Computed values

Task: estimate the DFT-PBEsol result for ordered Ag2ZnIn0.5Ga0.5 in No. 65 (ε = +1.5% along [001], all other strain components zero).
Answer: calculated band gap 0.00 eV

Experiment gives As2S3 (monoclinic alpha (orpiment), P21/c) a band gap of 2.7 eV (optical absorption).
Task: estimate the r²SCAN+D3(BJ) result for anorpiment (As2S3) in No. 2.
Answer: calculated band gap 2.10 eV

Q: What does GW (G0W0 from HSE06) give for Sc2S2Te in No. 71 (+4.5% biaxial strain parallel to (100))?
A: The calculated band gap is 1.95 eV.

Experimentally, HgS (P3221) has a band gap of 2.0 eV (hexagonal, 300 K).
Task: estimate the rVV10 result for cinnabar (HgS) in No. 154.
Answer: calculated band gap 1.11 eV